First-principles data

DFT-r2SCAN run on MgTi3N in Pm-3m, cubic finished: volume = 14.6 Å³ per atom
DFT-HSE06 run on Sr3Al2O6 in R3c, rhombohedral finished: theoretical direct gap Eg^dir = 5.18 eV, volumetric mass density = 4.07 g cm⁻³, signed distance to the hull of all other phases (positive above) = 14 meV per atom [observed: Sr3Al2O6 (Pa-3): band gap = 6.3 eV]
the study of doping limits (r2SCAN, against HSE06's band edges) run on orthorhombic perovskite LaGaO3 finished: lowest Fermi level attainable by p-type doping, referenced to the VBM = 1.16 eV, n-type Fermi-level pinning position below the conduction band edge = 1.12 eV
ensemble Monte Carlo (on r2SCAN's valleys corrected by HSE06) run on Zn5SeS4 in I-4m2, tetragonal finished: electron ⟨v⟩ over the first 50 nm travelled at F = 100 kV/cm = 2.29 10⁷ cm/s, electron drift velocity vd at E = 100 kV/cm = 1.46 10⁷ cm/s
DFT-r2SCAN run on Sc2TlC in P63/mmc finished: net magnetic moment μ = 0.00 μ_B/atom
strained cells' stresses (r2SCAN) run on Te8Se in C2, monoclinic, temperature: 300, bands: hse06, carriers: holes, doping: 19 finished: longitudinal elastic modulus (AMSET input) = 29 GPa
r2SCAN+rVV10 run on HfSeS2 in P21/m, monoclinic finished: volumetric mass density = 6.29 g cm⁻³, signed distance to the hull of all other phases (positive above) = 17 meV per atom, atomisation energy per atom = 5.22 eV/atom
a learned potential, harmonic, on a structure that the potential relaxed and DFT didn't run on CaSO4 in Cmcm, orthorhombic finished: lowest Γ-point optical phonon frequency from a machine-learned potential (negative if imaginary) = -54 cm-1, maximum phonon frequency at Γ from a machine-learned interatomic potential (no NAC) = 1272 cm-1, lowest vibrational wavenumber among modes that double the unit cell (machine-learned force field, negative when imaginary) = -64 cm-1, MLIP minimum phonon frequency ω_min (negative if imaginary, otherwise 0) = -64 cm-1, maximum phonon frequency (machine-learning potential) = 1278 cm-1 [observed: highest zone-centre phonon = 1160 cm⁻¹ (Raman)]
r2SCAN, Reuss's bound at 300 K run on Lu2FeCo3 in P4332 finished: Reuss bulk modulus KR at 300 K (r2SCAN) = 119.4 GPa
Boltzmann equation in PET-MAD, on a structure that the potential relaxed and DFT didn't run on Y3Mg2In11Sn2N18 in P3, trigonal, temperature: 300, grain: 50 finished: orientationally averaged lattice thermal conductivity κ_lat with grain-boundary scattering (d = 50 nm, T = 300 K, ML potential, BTE) = 5.24 W/(m K)
r2SCAN with the coupling to phonons run on Nb2Ru6B in Fm-3m, cubic, spin-orbit: if heavy finished: r2SCAN electronic specific heat coefficient γ, including any spin-orbit correction = 19.49 mJ/(mol K²)
DFT-r2SCAN run on Ni7Pd in P4/mmm, tetragonal finished: K0 = 212 GPa
DFT-r2SCAN run on ZnSiO3 in Pbcn, orthorhombic finished: volume = 11.2 Å³ per atom [observed: ZnSiO3 (C2/c): volume = 11.05 Å³/atom (diffraction)]
DFT-r2SCAN run on delta′-LiAl3, spin-orbit: if heavy finished: logarithmically averaged phonon energy ħω_log = 27.0 meV, intrinsic London penetration depth from r²SCAN, with any correction for spin-orbit coupling = 26 nm, clean-limit coherence length (r2SCAN, with any SOC correction) = 4294 nm, λep⟨(ħω)²⟩ in r²SCAN, including any correction for spin–orbit coupling = 343 meV²
a learned potential, on a structure that the potential relaxed and DFT didn't run on La4As3 in Pm-3m finished: MLIP-relaxed volume (no DFT relaxation) = 31.93 Å³ per atom, MLIP formation energy (MLIP-relaxed structure, no DFT relaxation) = -1.426 eV/atom, energy relative to competing phases from a machine-learning potential, on a geometry optimized with the potential but not with DFT = 82 meV per atom
DFT-r2SCAN run on AcPd in Pm-3m, cubic finished: net magnetic moment μ = 0.00 μ_B/atom
DFT-r2SCAN run on TiSe in P63/mmc, hexagonal finished: volumetric mass density = 6.07 g cm⁻³, signed distance to the hull of all other phases (positive above) = 16 meV per atom, atomisation energy per atom = 4.87 eV/atom, total density of states (TDOS) at EF = 0.24 per eV per atom
r2SCAN+rVV10 run on Y4CoSc3W4O24 in P1 finished: volume = 11.9 Å³ per atom
DFT-r2SCAN run on LaPt2Si2(103) surface in I4/mmm, tetragonal finished: specific surface energy = 1.05 J/m²
DFT-r2SCAN run on WO3 in C2, (100) surface finished: specific surface energy = 0.51 J/m²
r2SCAN+D4 run on TeSe4 in Cc finished: low-frequency dielectric constant = 15.6
G0W0 with spin-orbit coupling run on NH4AlGeO4 in Pna21, orthorhombic finished: theoretical energy band gap = 7.41 eV
Meep, on r2SCAN+U with the gap of HSE06 run on LiCuO2 in C2/m, monoclinic finished: wire-grid polarisation extinction ratio for 365 nm light = 7.9 dB, WGP transmission T (λ = 365 nm) = 84 %
DFT-r2SCAN run on Sc3SnB(210) surface in Pm-3m, cubic finished: specific surface energy = 1.78 J/m²
DFT-r2SCAN run on BiAsO3 in Pnn2 finished: high-frequency dielectric constant = 4.72
DFT-r2SCAN run on CdIn2SiTe4 in I-42m, tetragonal finished: ΔHf = -0.26 eV/atom
DFT-r2SCAN run on YSc2Al9 in P63/mmc, hexagonal finished: net magnetic moment μ = 0.00 μ_B/atom
DFT-r2SCAN run on Sr3MgIrO6 in R-3c, rhombohedral finished: volumetric mass density = 6.41 g cm⁻³, signed distance to the hull of all other phases (positive above) = -6 meV per atom, atomisation energy per atom = 5.34 eV/atom
DFT-r2SCAN run on Se3S in P3121 finished: volume = 28.9 Å³ per atom
DFT-r2SCAN run on Sr2AlTa3O11 in R-3c, rhombohedral finished: theoretical energy band gap = 4.45 eV
DFT-r2SCAN run on Y3CP in C2/m finished: volume = 23.6 Å³ per atom
DFT-r2SCAN run on Ba4Bi2Cd2O10(O2) in Cm finished: ΔHf = -1.85 eV/atom